First-principles data

PdCl₂ (palladium chloride) (No. 12) | vdW-DF2 (remark: doubtful: it relaxed to a cell whose proportions differ from the given one's by over 8%) | lowest optical-branch frequency at the BZ center (negative for an imaginary mode) 54.95 1/cm
Cd2Hg5S7 (R3m) | Stillinger-Weber (force field) | lowest optical-branch frequency at the BZ center (negative for an imaginary mode) 26.35 1/cm
GeHf₂O₆ (No. 21), (100) plane strained biaxially by +1% | PBE (remark: without LO-TO splitting) | top zone-centre optical mode 948 1/cm
TiCoNiSi₆ (No. 156) | revPBE | theoretical band gap 0.00 eV
In5AlN6 (P3m1) | PBE (remark: doubtful: the gap is so narrow that the bands may be crossed or inverted) | theoretical Eg (direct) 0.081 eV
Cu₁₂AlZnBi₂ (No. 187) | PBEsol | V/N 13.7 Å³/atom
ordered MoS₀.₅Se₁.₅ (No. 164), (0001) plane strained biaxially by -1.6% | PBE+D3(BJ) | strain energy Es 7.710 meV/atom | average in-plane normal stress (+ tensile, − compressive) -3.990 GPa
KNbO2S (P4mm) | PBEsol | V/N 18.3 Å³/atom
Li₂TaSbO₆ (No. 148) | WC (remark: doubtful: it includes the strain energy of another functional's geometry) | formation energy per atom -2.21 eV per atom
GdYSb₂ (No. 166) | PBEsol | maximum atom-resolved spin moment 6.949 μB
WMoS₃O (No. 1) | r2SCAN | theoretical band gap 0.00 eV
fcc titanium, +1.6% strain along [110], no Poisson relaxation | PBE | theoretical band gap 0.00 eV [observed: unstrained Ti (P63/mmc): band gap = 0 eV (a metal, no gap)]
TaNbCN (No. 160), (112̄0) plane strained biaxially by +3% | LDA | electronic density of states near the Fermi level (within about 0.2 eV) 0.304 states/eV per atom | mean carrier speed at the Fermi energy 7.514 10⁵ m/s | strain energy Es 36.54 meV/atom | average in-plane normal stress (+ tensile, − compressive) 17.39 GPa
CoCu (No. 166) | PBE | electronic density of states near the Fermi level (within about 0.2 eV) 0.924 states/eV per atom | mean carrier speed at the Fermi energy 3.623 10⁵ m/s | spin polarization around the Fermi energy -63.53 % | maximum atom-resolved spin moment 1.685 μB | energy difference ΔE with respect to the P6̄m2 phase -11.44 meV/atom
Zr₂V₆PbO₁₈ (No. 2) | r2SCAN | maximum atom-resolved spin moment 1.030 μB
CdO (cadmium oxide) (No. 216), (001) plane strained biaxially by -0.75% | PBEsol | strain energy Es 0.205 meV/atom | average in-plane normal stress (+ tensile, − compressive) -0.270 GPa
ScInN2 (Pmn21), +1.6% uniaxial strain along [001] | MACE-MPA-0 (machine-learned potential) | strain energy Es 1.034 meV/atom | σ (uniaxial, tension positive) 1.378 GPa
BiTe (bismuth monotelluride) (No. 164), (0001) plane strained biaxially by -1% | GFN1-xTB (tight binding) | strain energy Es 0.985 meV/atom | average in-plane normal stress (+ tensile, − compressive) -0.506 GPa
BaSr₂MgSn₂O₈ (No. 164) | rigid-ion Morse (force field) | lowest optical-branch frequency at the BZ center (negative for an imaginary mode) -140.7 1/cm
hexagonal diamond silicon (No. 194) | SCAN | V/N 20.0 Å³/atom [observed: Si (Fd-3m): volume = 20.02 Å³/atom (298 K, diffraction)]
HfZrS4 (P-3m1), -1.6% uniaxial strain along [1-100] | PET-OMat-S+D3(BJ) (machine-learned potential) | V/N 21.4 Å³/atom
Cd₆SSe₅ (No. 146) | r²SCAN+D3(BJ) | theoretical Eg (direct) 1.206 eV
wurtzite aluminum phosphide (No. 186) | PBEsol | theoretical Eg (direct) 2.331 eV [observed: AlP (F-43m): smallest direct gap = 3.6 eV (298 K)]
Ti2NbCN2 (P-3m1), -1.5% biaxial strain in the (0001) plane | PBEsol (remark: doubtful: the k-mesh, or the interpolation on it, may be too coarse) | electronic density of states near the Fermi level (within about 0.2 eV) 0.359 states/eV per atom